## ordered ZnS$_{0.5}$Te$_{0.5}$ (P$\bar{4}$m2)
GW (G0W0 from LDA) results
calculated band gap E$_{g}$: 1.68 eV
expt.: ZnS0.5Te0.5 (alloy): band gap = 2.36 eV

## SMoO6 (P21/m)
PBEsol results
formation energy from the elements: -1.23 eV per atom

## TaWMo2P4 (#38), biaxial ε_∥ = -1%, (001) plane
r2SCAN results
cell volume per atom: 14.6 Å³/atom

## Ni2CuAl3 (Pm)
MACE-MPA-0 (machine-learned potential) results
lowest optical-branch frequency at the BZ center (negative for an imaginary mode): 111.4 cm^-1

## Ge2InGaTe5 (P3m1), at 3 GPa
rVV10 results
cell volume per atom: 27.7 Å³/atom

## CuNiRu$_{2}$ (R3m)
PET-OMat-S (machine-learned potential) results
lowest optical-branch frequency at the BZ center (negative for an imaginary mode): 91.40 cm^-1

## NiTeSe (P3m1)
PET-OMat-S (machine-learned potential) results
cell volume per atom: 20.4 Å³/atom

## SnInAgCu (P3m1), +2% biaxial strain in the (10-10) plane
MACE-MPA-0 (machine-learned potential) results
cell volume per atom: 22.9 Å³/atom

## W$_{3}$Ti$_{2}$HfN$_{6}$ (P3m1), +2% biaxial strain in the (0001) plane
r2SCAN+SOC results
density of states within about 0.4 eV of the Fermi energy: 0.385 states/eV per atom

## Pb$_{2}$TiBeSr (P4/nmm), +0.75% biaxial strain in the (001) plane
PBEsol results
remark: doubtful
magnetic moment: 0.28 μB/atom

## AlNO$_{4}$ (P3$_{1}$21)
r2SCAN results
formation energy from the elements: -1.11 eV per atom

## bcc copper, at 9 GPa
PBEsol results
cell volume per atom: 10.8 Å³/atom
expt.: Cu (Fm-3m) at ambient pressure: volume = 11.83 Å³/atom (diffraction)

## Ca2LaRuO6 (R-3), on the lattice of Ba2LaRuO6
RPBE results
magnetic moment: 0.30 μB/atom

## SbRuFe2O6 (R3)
SevenNet-l3i5 (machine-learned potential) results
elastic stiffness constant C$_{44}$: 68.26 GPa

## In$_{3}$PSb$_{2}$ (I4/mmm), at 2 GPa
r2SCAN results
cell volume per atom: 25.1 Å³/atom

## InY$_{2}$N$_{3}$ (C2/m)
PET-OMat-S (machine-learned potential) results
formation energy from the elements: -1.11 eV per atom

## GaInPAs (R3m), -2% biaxial strain in the (0001) plane
GLLB-SC results
calculated direct band gap: 0.732 eV

## titanium orthosilicate (TiSiO$_{4}$) (Cmmm)
LDA results
average electron effective mass: 0.82 m0

## NiPtFe$_{2}$ (Cmmm), +3% biaxial strain in the (010) plane
EAM (force field) results
cell volume per atom: 11.8 Å³/atom

## La2PtTiS6 (Fm-3m), on the lattice of La2NiTiS6
r2SCAN results
calculated band gap E$_{g}$: 0.00 eV

## CuPtFe$_{6}$ (P4/mmm)
PBEsol results
magnetic moment: 1.86 μB/atom

## Os$_{2}$LiK$_{2}$O$_{6}$ (R$\bar{3}$), on the lattice of Rb2LiOs2O6
PBE results
mean nearest-neighbour distance: 2.188 Å
mean K-site bond distance (CN = 11): 3.027 Å

## Au$_{4}$ScY$_{3}$ (Im$\bar{3}$m)
r2SCAN+SOC results
density of states within about 0.2 eV of the Fermi energy: 0.540 states/eV per atom

## vanadium dioxide (VO$_{2}$) (P4$_{2}$/mnm), on the lattice of SnO2
LDA results
calculated band gap E$_{g}$: 0.00 eV
expt.: unstrained VO2 (monoclinic): band gap = 0.7 eV (semiconducting phase below 68 C)